When K$_3$InBr$_4$ (space group No. 139) is calculated with PBEsol, the formation energy is -1.56 eV/atom.

We ran sX-LDA on ScTa$_3$Zr$_2$ (space group No. 189) and found that its density of states within about 0.2 eV of the Fermi level is 1.007 states/eV per atom.

We ran PBEsol on K$_2$TlTaSe$_4$ (space group No. 121) (under biaxial strain of -2.4% in the (001) plane) and found that its energy relative to the unstrained cell is 4.871 meV/atom and its mean in-plane stress, positive in tension is -1.115 GPa.

We ran Tersoff (force field) on ordered Si$_{0.5}$Ge$_{0.5}$ (space group No. 166) (under biaxial strain of +3% in the (11-20) plane) (remark: without LO-TO splitting) and found that its highest zone-center phonon frequency is 490 cm-1. As measured, Si0.5Ge0.5 (diamond-type random alloy, Fd-3m) has a highest zone-centre phonon of 490 cm⁻¹ (film, 300 K, Raman scattering).

When Zn$_2$HgTe$_3$ (space group No. 24) is calculated with mBEEF (remark: doubtful: it includes the strain energy of another functional's geometry), the energy of mixing from ZnTe and HgTe in the P6422 structure is 13.88 meV/atom.

When BiSbO3 (space group Pna21) is calculated with r2SCAN, the longest distance from Sb to its first shell of neighbours is 2.019 Å.

When ordered Rb$_{0.5}$K$_{0.5}$NaS (space group No. 99) is calculated with r²SCAN+D3(BJ)-ATM, the static dielectric constant is 7.7.

We ran SevenNet-l3i5 (machine-learned potential) on MoCu2Al (space group P2/m) and found that its bulk modulus is 145 GPa.

When PbSi$_4$C$_4$Sn (space group No. 156) (constrained to the GeSi$_4$C$_4$Sn lattice) is calculated with r2SCAN, the lowest optical phonon at the zone centre (negative if imaginary) is -51.36 cm⁻¹.

We ran HSE06 on RuB (space group No. 71) (remark: doubtful: it includes the strain energy of another functional's geometry) and found that its energy relative to the P-6m2 structure is 21.14 meV/atom.

When ordered Hg$_{0.25}$Mg$_{0.5}$Zn$_{0.25}$Se$_{0.25}$Te$_{0.75}$ (space group No. 38) is calculated with PET-MAD-S 1.6 (machine-learned potential), the volume is 31.1 Å³/atom.

We ran HSE06 on low cristobalite (SiO$_2$) (under uniaxial strain of +1% in the [001] direction) and found that its volume is 15.3 Å³/atom. When unstrained SiO2 (P41212) is measured, the volume is 14.11 Å³/atom (10 K, diffraction).

When Mg2Zn4TeSSe4 (space group C2/m) is calculated with PET-MAD-S 1.6 (machine-learned potential) (remark: without LO-TO splitting), the highest zone-center phonon frequency is 304 cm-1.

When ordered CsBaAs$_{0.5}$Sb$_{0.5}$ (space group No. 99) (under an applied pressure of 2 GPa) is calculated with r²SCAN+D4 (remark: without LO-TO splitting), the highest zone-center phonon frequency is 136 cm-1.

When ordered Ba$_{0.5}$Sr$_{0.5}$CaOS (space group No. 156) is calculated with HSE06+BSE, the refractive index at 589 nm with excitons is 2.145.

We ran PBEsol on MgCd$_2$Se$_3$ (space group No. 9) and found that its lowest optical phonon at the zone centre (negative if imaginary) is 35.40 cm⁻¹.